crystal & space group & case & functional & remark & result & observed \\
\hline
CrV$_{7}$ & I4/mmm, no. 139 & +3% biaxial strain in (001), no Poisson relaxation & PET-MAD-S 1.6 (machine-learned potential) & - & lowest ω$_{opt}$(Γ) (< 0 if imaginary) 145.5 1/cm & - \\
Ba4ZnCd & Cmmm & - & HSE06 hybrid DFT & - & mean atomic volume 46.6 A^3/atom & - \\
ZnTi$_{2}$Ge$_{3}$ & Amm2, no. 38 & (100) in-plane biaxial strain of -1% & PET-OMAD-S (machine-learned potential) & - & mean atomic volume 15.1 A^3/atom & - \\
TiAg$_{4}$Te$_{4}$ & I$\bar{4}$2m, no. 121 & (110) in-plane biaxial strain of -4.5% & r2SCAN meta-GGA & without LO-TO splitting & highest Γ-point phonon frequency 273 1/cm & - \\
GaAl$_{3}$In$_{2}$As$_{4}$P$_{2}$ & Cm, no. 8 & at a pressure of 3 GPa & DFT (PBEsol) & - & lowest ω$_{opt}$(Γ) (< 0 if imaginary) 26.88 1/cm & - \\
Ir2InAl & P4/mmm & - & r2SCAN meta-GGA & - & mean atomic volume 15.1 A^3/atom & - \\
AgYSeS & Cm, no. 8 & - & HSE06 hybrid DFT & - & density ρ 5.127 g/cm3; mean NN distance 2.635 Å; unit cell dimension a 15.49 Å; b-axis lattice constant 4.101 Å; unit-cell parameter c 7.101 Å; angle β between the conventional lattice vectors a and c 117.8 degrees & - \\
SrCuPdGa2 & I-4m2 & - & DFT (PBEsol) & - & N(E) within ~0.2 eV of E$_{F}$ 0.472 states/eV per atom; orientationally averaged unscreened plasma frequency 5.410 eV; unscreened plasma energy in the basal plane 5.512 eV; c-axis unscreened plasma energy 5.199 eV; orientationally averaged ρλ figure of merit 12.72 10⁻¹⁶ Ω m²; product of resistivity and electron mean free path in the ab plane 11.47 10⁻¹⁶ Ω m² & - \\
BiLaRb$_{2}$Se$_{4}$ & P2/m, no. 10 & - & DFT (PBEsol) & - & mean atomic volume 32.2 A^3/atom & - \\
27R-SiC & - & +2% [0001] uniaxial strain, lateral dimensions fixed & r²SCAN+D3(BJ) & - & computed E$_{g}$ (direct) 3.589 eV & unstrained SiC (cubic, F-43m): smallest direct gap = 6.0 eV (300 K) \\
WTi$_{2}$C$_{2}$ & Cm, no. 8 & - & r2SCAN meta-GGA & - & unit cell dimension a 5.254 Å; b-axis lattice constant 3.033 Å; unit-cell parameter c 7.482 Å; density ρ 8.698 g/cm3; mean NN distance 2.113 Å; W–neighbour distance averaged over the 3 closest atoms 2.111 Å & - \\
SnIrMnTi & F$\bar{4}$3m, no. 216 & - & MACE-MPA-0 (machine-learned potential) & - & lowest ω$_{opt}$(Γ) (< 0 if imaginary) 148.8 1/cm & - \\
PdWNbZr & Immm, no. 71 & +2% [010] uniaxial strain & r²SCAN+D3(BJ)-ATM & - & N(E) within ~0.2 eV of E$_{F}$ 0.801 states/eV per atom; E$_{strain}$ 3.225 meV per atom; σ$_{uniaxial}$ (tensile > 0) 2.902 GPa & - \\
Ga2S5 & C2/m & - & r²SCAN+D3(BJ) & - & electron effective mass m* 0.35 m₀ & - \\
FeCo2PtN & P4/mmm & - & DFT (PBEsol) & - & mean atomic volume 10.7 A^3/atom & - \\
ZnCu$_{2}$CdO$_{4}$ & P$\bar{4}$2m, no. 111 & - & HSE06 hybrid DFT & doubtful & computed E$_{g}$ 2.04 eV & - \\
CdYCsBr$_{6}$ & P312, no. 149 & - & DFT-LDA & without LO-TO splitting & highest Γ-point phonon frequency 214 1/cm & - \\
InCdSbTe & R3m, no. 160 & - & HSE06 hybrid DFT & - & computed E$_{g}$ (direct) 0.720 eV & - \\
PtCoLaAs$_{2}$ & I$\bar{4}$m2, no. 119 & - & PBEsol+SOC & - & N(E) within ~0.4 eV of E$_{F}$ 0.683 states/eV per atom; largest atomic spin magnetic moment 1.097 μB; largest single-atom μ$_{orb}$ (magnitude) 0.049 μB & - \\
η-Ti3N2 & R-3m & at 5 GPa & HSE12 & - & mean atomic volume 10.7 A^3/atom & - \\
Ti3N & R-3c & - & HISS & - & mean atomic volume 13.4 A^3/atom & - \\
TaTi$_{2}$Ge$_{3}$ & Pmmm, no. 47 & - & DFT (PBEsol) & doubtful & orientationally averaged unscreened plasma frequency 5.452 eV & - \\
Al$_{7}$As$_{5}$Sb$_{2}$ & R3m, no. 160 & - & DFT-LDA & - & m$_{h}$* (harmonic average over directions) 0.277 m₀ & - \\
ordered SrS$_{0.5}$Se$_{0.5}$ & R$\bar{3}$m, no. 166 & - & DFT (PBEsol) & - & formation energy from the elements -2.14 eV/atom & - \\
CdPbGeO4 & Pmc21 & +0.8% biaxial strain in the (100) plane & MN15-L & - & N(E) within ~0.4 eV of E$_{F}$ 0.095 states/eV per atom & - \\
Al$_{4}$Ni$_{3}$Ag & Cmmm, no. 65 & - & SevenNet-l3i5 (machine-learned potential) & doubtful: it relaxed to a cell whose proportions differ from the given one's by over 8% & bulk modulus K 155 GPa & - \\
MnTe$_{2}$ & P$\bar{3}$m1, no. 164 & - & r²SCAN+rVV10 & - & mean atomic volume 26.3 A^3/atom & MnTe2 (Pa-3): volume = 27.89 Å³/atom (diffraction) \\
Os$_{2}$Mn$_{2}$YLaP$_{4}$ & C222, no. 21 & - & HSE06 hybrid DFT & - & lowest ω$_{opt}$(Γ) (< 0 if imaginary) 92.56 1/cm & - \\
CsK3RbF5 & Cm & - & r2SCAN meta-GGA & - & formation energy from the elements -2.89 eV/atom & - \\
Cu$_{2}$RhTa & I4/mmm, no. 139 & - & DFT (PBEsol) & - & orientationally averaged ρλ figure of merit 10.20 10⁻¹⁶ Ω m²; product of resistivity and electron mean free path in the ab plane 7.594 10⁻¹⁶ Ω m²; ρ$_{0λ}$ along c 32.41 10⁻¹⁶ Ω m²; Hill-averaged Poisson ratio 0.357; longitudinal sound velocity v$_{l}$ (polycrystalline) 4.992 km/s; transverse sound velocity v$_{t}$ of the polycrystalline aggregate 2.353 km/s & - \\
WRu2Zn & Fm-3m & at 10 GPa & vdW-DF-cx & - & computed E$_{g}$ 0.00 eV & - \\
CsBiSTe & R3m & - & PBEsol+D3(BJ) & - & electron effective mass m* 0.16 m₀ & - \\